First-principles data

SrAs3 (strontium triarsenide) (C2/m) by PET-MAD-S 1.6 (machine-learned potential) → softest optical mode frequency at q = 0 (negative if unstable) 52.51 cm^-1
CaPdAs2O6 (R3) by DFT-r2SCAN → softest optical mode frequency at q = 0 (negative if unstable) 57.52 cm^-1, ε∞ (isotropic average) 4.721, direction-averaged n(0) 2.173
Y3RuNi2 (P4/mmm) by DFT-PBEsol → softest optical mode frequency at q = 0 (negative if unstable) 67.84 cm^-1
CdAs2 (cadmium diarsenide) (I4122), biaxial ε∥ = -3%, (110) plane by DFT-PBEsol → softest optical mode frequency at q = 0 (negative if unstable) 41.73 cm^-1
Mn (manganese) (R-3m), biaxial ε∥ = -1%, (0001) plane by PET-OMAD-S (machine-learned potential) → softest optical mode frequency at q = 0 (negative if unstable) 133.4 cm^-1
LaTaO4 (Cmc21) by DFT-r2SCAN → softest optical mode frequency at q = 0 (negative if unstable) 54.44 cm^-1, ε∞ (isotropic average) 4.692, direction-averaged n(0) 2.166; vs experimental value: LaTaO4 (monoclinic P21/c): electronic permittivity = 4.63 (ceramic, 300 K, infrared reflectivity fit)
SnHgLi2Te4 (I-42m) by DFT-PBEsol → softest optical mode frequency at q = 0 (negative if unstable) 29.26 cm^-1, lattice thermal conductivity κL along c at 300 K 0.831 W/(m·K), average lattice thermal conductivity of the isotopically pure crystal at 300 K 1.348 W/(m·K)
Cd2Ge2AsP3 (C2), [100] axis strained by +2%, remaining dimensions unchanged by PET-OMat-S (machine-learned potential) → softest optical mode frequency at q = 0 (negative if unstable) 57.27 cm^-1
NbV3 (P4/mmm) by SevenNet-l3i5 (machine-learned potential) → softest optical mode frequency at q = 0 (negative if unstable) 118.4 cm^-1
InTiHf3 (Imm2), +2% [100] uniaxial strain by DFT-r2SCAN → softest optical mode frequency at q = 0 (negative if unstable) 53.01 cm^-1
SnPb2GeP4 (I-4) by optB88-vdW → softest optical mode frequency at q = 0 (negative if unstable) 44.41 cm^-1
ZnHg3STe3 (R3m), biaxially strained by +2.4% in the (11-20) plane, cell otherwise fixed by Stillinger-Weber (force field) → softest optical mode frequency at q = 0 (negative if unstable) 55.30 cm^-1
AlScN2 (P3m1), biaxial ε∥ = -0.8%, (0001) plane by DFT-r2SCAN → softest optical mode frequency at q = 0 (negative if unstable) 105.5 cm^-1, lattice thermal conductivity at 300 K, averaged over x, y and z 65.05 W/(m·K), lattice thermal conductivity perpendicular to the c axis at 300 K 79.23 W/(m·K), lattice thermal conductivity κL along c at 300 K 36.70 W/(m·K), average lattice thermal conductivity of the isotopically pure crystal at 300 K 65.09 W/(m·K)
RhLaP (I41md), -0.8% [110] uniaxial strain by DFT-HSE06 → softest optical mode frequency at q = 0 (negative if unstable) 86.67 cm^-1
AlB2N3 (P63mc), under 8 GPa pressure by DFT-r2SCAN → softest optical mode frequency at q = 0 (negative if unstable) 125.9 cm^-1, lattice thermal conductivity at 300 K, averaged over x, y and z 119.8 W/(m·K), lattice thermal conductivity perpendicular to the c axis at 300 K 141.2 W/(m·K), lattice thermal conductivity κL along c at 300 K 76.97 W/(m·K), average lattice thermal conductivity of the isotopically pure crystal at 300 K 128.0 W/(m·K)
HgB2C8N8 (P-3m1), biaxially strained by +3% in the (0001) plane, cell otherwise fixed by HSE06+D3 → softest optical mode frequency at q = 0 (negative if unstable) 50.36 cm^-1
NaBrF2 (P63/mmc), -1.5% [0001] uniaxial strain by DFT-r2SCAN → softest optical mode frequency at q = 0 (negative if unstable) -45.55 cm^-1, ε∞ (isotropic average) 2.366, direction-averaged n(0) 1.538, birefringence n∥ − n⊥ relative to the optic axis 0.266
RuNiSrGe2 (I-4m2) by HISS → softest optical mode frequency at q = 0 (negative if unstable) 133.6 cm^-1
InSbTe4 (C2/m) by PET-OMAD-S (machine-learned potential) → softest optical mode frequency at q = 0 (negative if unstable) 47.10 cm^-1
NbTa2VC4 (Pmmm) by DFT-PBEsol → softest optical mode frequency at q = 0 (negative if unstable) 115.4 cm^-1
BaGa2Te4 (Cccm), on the lattice of SrGa2Te4 by DFT-r2SCAN → softest optical mode frequency at q = 0 (negative if unstable) 27.77 cm^-1
Th2N2Se (P-3m1), +2% uniaxial strain along [1-100], other dimensions held by DFT-PBEsol → softest optical mode frequency at q = 0 (negative if unstable) 96.86 cm^-1, ε∞ (isotropic average) 8.271, direction-averaged n(0) 2.876
Ta3Li2NaO6 (Cm) by DFT-PBEsol → softest optical mode frequency at q = 0 (negative if unstable) 163.2 cm^-1, ε∞ (isotropic average) 7.459, direction-averaged n(0) 2.731
ZnNi5Se (P4/mmm) by DFT-PBEsol → softest optical mode frequency at q = 0 (negative if unstable) 135.6 cm^-1, phonon contribution to the basal-plane electrical resistivity at 300 K 32.87 μΩ-cm, phonon-induced electrical resistivity in the c direction at 300 K 20.05 μΩ-cm, electron-phonon interaction constant lambda 0.132, electronic mean free path at T = 300 K 12.37 nm